* Ra₂PbO₄ (#139), species: H2O: r²SCAN energy released on H₂O uptake 1.26 eV per molecule, first-step gravimetric H₂O capacity 1.2 %
* Mn4F15 (P1): r2SCAN+U (remark: the magnetic order is undecided) total magnetic moment per atom 0.68 Bohr magnetons per atom
* VTcCl₆ (#5): r2SCAN+rVV10 maximum local moment m_max 2.02 μB, μ_0M_s 0.00 T, E(lowest non-FM order) − E(FM) -149 meV per magnetic atom
* Cs₂BaTe₂ (#72): r2SCAN+rVV10 volume 55.9 Å³/atom
* Ni(OH)₃ (#5): r2SCAN+U+rVV10 volume 7.3 Å³/atom
* IrGe (#194): r²SCAN K0 207 GPa
* Co₂(AsO₄)(OH) (#9): r2SCAN+U maximal altermagnetic spin-splitting energy 0.18 eV, mean altermagnetic spin-splitting energy ⟨ΔE⟩ 0.043 eV, stabilization energy of the best altermagnetic state over the best non-altermagnetic state 2.1 meV per magnetic atom
* Mn(OH)2 (P212121): r2SCAN+rVV10 volume 11.0 Å³/atom [experimental value: Mn(OH)2 (P-3m1): volume = 8.20 Å³/atom (300 K, diffraction)]
* FeO(OH)₂ (#1): r2SCAN+U volume 7.9 Å³/atom
* ordered LiGa₀.₅Al₀.₅O₂ (#20): r²SCAN volume 10.8 Å³/atom
* YAl2Ge2 (P-3m1): r²SCAN K0 79 GPa
* KPd₂Br₅ (#43): a learned potential, harmonic, on a structure that the potential relaxed and DFT didn't MLIP-predicted lowest ω_opt(Γ) (< 0 if imaginary) 27 cm^-1, ω_max(Γ) (MLIP, no LO-TO splitting) 272 cm^-1, phonon ω_min over cell-doubling q (ML potential, < 0 if imaginary) 17 cm^-1, largest imaginary phonon frequency from a machine-learning potential (given as negative, 0 if none) 0 cm^-1, maximum phonon frequency (machine-learning potential) 276 cm^-1, average vibrational frequency calculated with a machine-learned force field 128 cm^-1
* Hf₂Pd₂In (#127): PBE volumetric mass density 11.74 g/cm³, formation energy with respect to competing phases 10 meV atom⁻¹, energy of cohesion 5.13 eV/atom, density of states at the Fermi energy 0.52 per eV per atom
* Sc₂Cr₄Al₃C₃ (#12): r²SCAN volumetric mass density 4.51 g/cm³, energy of cohesion 5.04 eV/atom, density of states at the Fermi energy 0.33 per eV per atom
* ordered SnSe₀.₅S₀.₅ (#26): G0W0 from r2SCAN smallest direct energy gap from single-shot GW with r²SCAN orbitals and eigenvalues 1.60 eV, minimum direct gap minus fundamental gap from G0W0 on top of r2SCAN 0.48 eV
* Na₂MnB₂O₅ (#41): PBE maximum local moment m_max 3.87 μB, μ_0M_s 0.00 T, E(lowest non-FM order) − E(FM) -9 meV per magnetic atom
* NaAcS2 (I41/amd): HSE06 volume 27.9 Å³/atom
* Cs5Sr2F9 (C2/m): r²SCAN volume 24.4 Å³/atom
* marcasite FeS₂, treated as non-magnetic: PBE K0 150 GPa [experimental value: FeS2 (Pnnm): bulk modulus = 146.5 GPa (powder, high-pressure X-ray diffraction)]
* NiAs-type CoSe (#194): r²SCAN volume 15.7 Å³/atom [experimental value: volume = 15.12 Å³/atom (diffraction)]
* Ca₄Ta₂O₉ (#165): r²SCAN total magnetic moment per atom 0.00 Bohr magnetons per atom
* Li₂(HF)₂(HF₂)₂·H₂O (#5), orbitals: F H Li O: r2SCAN+rVV10 O p-orbital character of the VBM in the freestanding monolayer 83 %, F s-projected share of the lowest unoccupied states of the isolated monolayer 12 %, monolayer CBM F(p) fraction 2 %, H s-projected share of the lowest unoccupied states of the isolated monolayer 18 %, Li s-projected share of the lowest unoccupied states of the isolated monolayer 54 %, O s-projected share of the lowest unoccupied states of the isolated monolayer 6 %
* full-Heusler Fe2TiGe (Fm-3m): r²SCAN shear modulus of elasticity 149 GPa, tensile modulus 368 GPa
* PbYCl₅ (#14): r2SCAN+rVV10 calculated direct gap Eg^dir 3.97 eV